DFT results

[HSE] Al1 B1 O5 Sn1 [Cmc2₁]: theoretical least direct gap = 4.30 eV, theoretical band gap with spin-orbit coupling = 4.26 eV
[HSE06 with spin-orbit coupling] SbF [R-3m]: band gap by HSE06 with spin-orbit coupling = 0.04 eV, topological band gap by HSE06 = 0.04 eV
[r²SCAN] Ge1 Tc1 [Pnma]: formation energy = -0.09 eV per atom
[r²SCAN+rVV10] Al1 In1 O3 [P6₃/mmc]: volume = 10.8 Å³ per atom
[HSE] ZnGaGeN3 [P21]: theoretical band gap = 3.18 eV; vs observed: ZnGaGeN3 (alloy, P63mc): band gap 3.03 eV (diffuse reflectance)
[AMSET without the carriers' screening of phonons (r²SCAN's bands fitted to HSE06's, with spin-orbit coupling)] As4 Ga2 Mg1 Si1 [I4̄2m]: share of polar phonons in the pure crystal's scattering of holes at 600 K = 90 %, ratio of the best axis's peak power factor with holes at 600 K by AMSET to the worst axis's at that doping = 1.1, peak power factor with holes at 600 K by AMSET along the best axis = 31.6 μW/(cm K²), conductivity with 10¹⁹ holes per cm³ at 600 K by AMSET = 73 S/cm, mobility with 10¹⁹ holes per cm³ at 600 K by AMSET = 45 cm²/(V s)
[r²SCAN+rVV10] S2 Sn1 Y1 [R3̄m]: volume = 27.4 Å³ per atom
[r²SCAN+rVV10] Zn3TeSe2 [Cc]: theoretical band gap = 1.73 eV
[r²SCAN] Ca1 O2 [Pa3̄]: formation energy = -2.09 eV per atom; vs observed: Ca1 O2 (I4/mmm): formation enthalpy -661 kJ/mol (298 K)
[r²SCAN] Sn2As5 [C2/m]: volume = 30.6 Å³ per atom
[r²SCAN+rVV10] As3 Ca2 In4 P1 [P3m1]: density = 5.09 g/cm³, energy above competing phases = 3 meV/atom, cohesive energy = 3.54 eV/atom
[r²SCAN] Ge1 N2 Zn1 [Pmc2₁]: magnetic moment = 0.00 μB per atom
[r²SCAN] Ag2 Lu1 Pd2 [Cmmm]: bulk modulus = 122 GPa
[r²SCAN+DMFT at 600 K with a fixed double counting] B2 FeCo, double counting: fixed, bands: r2scan, kelvin: 600: resistivity's change with a tenth of the assumed scattering rate = 9 %, paramagnet's power factor at 600 K by DMFT = 0.2 μW/(cm K²), paramagnet's electronic thermal conductivity at 600 K by DMFT = 18.5 W/(m K)
[r²SCAN] Ag1 N1 Se1 Th1 [P4/nmm]: bulk modulus = 82 GPa
[Boltzmann equation in r²SCAN] Ag1 B1 O4 Zn2 [I4̄2m]: share of the lattice thermal conductivity that is tunnelling between modes at 300 K by the Boltzmann equation in r2SCAN = 3.16 %, ratio of the best direction's lattice thermal conductivity to the worst's at 300 K by the Boltzmann equation in r2SCAN = 1.37, lattice thermal conductivity in its worst direction at 300 K by the Boltzmann equation in r2SCAN = 5.29 W/(m K), mean width of the phonons, as a share of their frequency, in r2SCAN at 300 K = 2.0 %, mean lattice thermal conductivity in r2SCAN at 300 K = 6.59 W/(m K)
[r²SCAN+U] O4 Ti3 [C2/m]: density = 4.51 g/cm³, energy above competing phases = 47 meV/atom
[r²SCAN] CoFe2N3 [Imm2], (051) surface: surface energy = 1.41 J/m²
[r²SCAN+rVV10] Nb2FeCoSnSb [R3m]: bulk modulus = 178 GPa
[r²SCAN] Li1 O2 [Cccm]: density = 1.86 g/cm³, energy above competing phases = 89 meV/atom, cohesive energy = 3.34 eV/atom
[r²SCAN+rVV10] As1 In1 Mg5 [P4/mmm]: shear modulus = 10 GPa, Young's modulus = 28 GPa
[r²SCAN+rVV10] Ag1 As1 Ba4 Ge1 Hg1 [P4/mmm]: shear modulus = 22 GPa, Young's modulus = 54 GPa
[HSE] α-GeTe [R3m]: assured density-of-states mass of the holes in HSE06 = 0.83 mₑ
[r²SCAN] Li2 Ni9 O16 Si3 [Cm]: bulk modulus = 199 GPa
[r²SCAN+rVV10] Y3Se4 [Cmmm]: plasma frequency along a = 3.16 eV, plasma frequency along b = 3.82 eV, plasma frequency along c = 3.91 eV, highest plasma frequency of any direction = 3.91 eV
[r²SCAN+U] Cu2Pd3O8 [C2/m]: largest atomic moment = 0.69 μB, magnetisation = 0.00 T, lead of parallel spins over the best other order = -37 meV per magnetic atom
[Boltzmann equation in r²SCAN+rVV10, with Cl's mass set to 79.9] MgSi2P2Cl2 [R-3m], temperature: 300, mass of: Cl, mass: 79.9: share of the lattice thermal conductivity that is tunnelling between modes at 300 K by the Boltzmann equation in r2SCAN, with one element's mass changed = 0.00 %, share of the heat-carrying phonons' scattering that is by four-phonon collisions at 300 K by the Boltzmann equation in r2SCAN, with one element's mass changed = 12.0 %, free path beyond which half of the heat is carried at 300 K by the Boltzmann equation in r2SCAN, with one element's mass changed = 69.6 nm, lattice thermal conductivity along a at 300 K by the Boltzmann equation in r2SCAN, with one element's mass changed = 33.14 W/(m K), lattice thermal conductivity along b at 300 K by the Boltzmann equation in r2SCAN, with one element's mass changed = 33.14 W/(m K), lattice thermal conductivity along c at 300 K by the Boltzmann equation in r2SCAN, with one element's mass changed = 0.79 W/(m K)
[r²SCAN+rVV10] As1 Au1 Na2 [Cmcm]: bulk modulus = 36 GPa
[HSE] B2 Ir1 Re1 [Imm2]: theoretical band gap = 0.00 eV
[r²SCAN] PbSi [F-43m]: density = 6.53 g/cm³, energy above competing phases = 411 meV/atom, cohesive energy = 3.33 eV/atom, states at Fermi level = 0.055 per eV per atom
[r²SCAN, of the electrons alone, at long wavelengths] Nb1 O4 Sc1 [P2₁2₁2]: birefringence = 0.114, refractive index = 2.323
[HSE06, on the structure from r²SCAN, of the electrons alone, at long wavelengths] Sr2ZrTi(BO3)4 [P-1]: birefringence in HSE06 = 0.162, refractive index in HSE06 = 1.809